rock-salt zinc telluride (space group Fm-3m) was studied in PET-MAD-S 1.6 (machine-learned potential), where its Hill-averaged shear modulus GH equals 31.73 GPa, its Young's modulus (Voigt–Reuss–Hill average) equals 79.95 GPa, its energy difference ΔE with respect to the zincblende phase equals 335.2 meV per atom, its Poisson's ratio from the Hill-averaged bulk and shear moduli equals 0.260, its longitudinal sound speed in the polycrystalline material equals 3.791 km s⁻¹ and its transverse sound velocity vt of the polycrystalline aggregate equals 2.159 km s⁻¹. As measured, ZnTe (F-43m) has a shear modulus of 23.5 GPa, a Young's modulus of 61.1 GPa, a Poisson's ratio of 0.3 (isotropic average of measured elastic constants) and a longitudinal speed of sound of 3.8 km/s (298 K).
A 2D sheet of ordered Sn0.5Ge0.5Se was studied in hybrid DFT (HSE06) (remark: doubtful), where its EA equals 3.50 eV.
Within hybrid DFT (HSE06), ordered PbS0.75Se0.25 (space group Cmmm) ((001) plane strained biaxially by +3%, remaining dimensions unchanged) is found to have a calculated Eg^dir of 1.104 eV.
Within DFT (PBE), zinc silicon nitride (space group P3m1) is found to have an electron effective mass m* of 0.22 mₑ.